Computed values

DFT (PBE) gives MgCdSn₂O₆ [R3, rhombohedral] (-1.5% biaxial strain parallel to (112̄0)) an elastic strain energy of 4.273 meV/atom and an average in-plane normal stress (+ tensile, − compressive) of -3.460 GPa. optB86b-vdW predicts that Ni₃Sn₂Bi₂ [Cm, monoclinic] (remark: doubtful: it includes the strain energy of another functional's geometry) has a formation energy from the elements of -0.1 eV per atom. r²SCAN+rVV10 gives a sheet of WTe2 (-0.8% uniaxial strain in its plane, at right angles to a shortest lattice vector) an elastic strain energy of 0.729 meV/atom and a uniaxial stress (tension positive) of -0.775 N/m. r²SCAN+D3(BJ) gives ordered Mg₀.₅Zn₀.₅O [P6̄m2, hexagonal] an atomic volume of 11 A^3/atom. DFT (r2SCAN) gives Lu₃NiO₆ [Cmc2₁, orthorhombic] a magnetization M of 0.3 μ_B/atom. DFT (PBE) predicts that HfZr2TiN4 [Imm2] (+1.5% biaxial strain in the (001) plane, other dimensions held) has a DOS near EF (about ±0.2 eV) of 0.315 states/eV per atom, an elastic strain energy of 9.379 meV/atom and an average in-plane normal stress (+ tensile, − compressive) of 8.674 GPa. DFT (PBEsol) predicts that HgGa₃ [P6₃/mmc, hexagonal] has a calculated band gap Eg of 0.0 eV. DFT-LDA gives cubic BN (remark: doubtful: it includes the strain energy of another functional's geometry) a relative energy E_rel (reference: P63/mmc structure) of -63.38 meV/atom. DFT (PBE) gives LiNbO3-type LiTaO₃ (-1.2% biaxial strain parallel to (0001)) a (0001) out-of-plane strain of 0.740 %. PBE+D4 predicts that rocksalt MgSe [Fm3̄m, cubic] (-1.2% biaxial strain parallel to (111)) has an elastic strain energy of 2.734 meV/atom and an average in-plane normal stress (+ tensile, − compressive) of -1.806 GPa. DFT (PBE) gives a sheet of In2SeS (remark: without LO-TO splitting) a highest phonon wavenumber at q = 0 (without LO–TO splitting) of 261 cm-1. HSE06@PBE predicts that cubic perovskite PbSnO₃ [Pm3̄m, cubic] (ε_[001] = +2%, uniaxial) has a calculated minimum direct energy gap of 4.025 eV. As measured, unstrained PbSnO3 (Fd-3m) has a band gap of 2.8 eV (powder, UV-vis diffuse reflectance).